Computed values

BLYP run on SrNi2As2 (P4/nmm), on the lattice of SrPt2As2 finished: calculated electronic band gap = 0.0 eV [expt.: unstrained SrNi2As2 (I4/mmm): band gap 0 eV (a metal, no gap)]
PBE run on ScNbSe3 (R-3), on the lattice of ScNbTe3 finished: calculated electronic band gap = 0.0 eV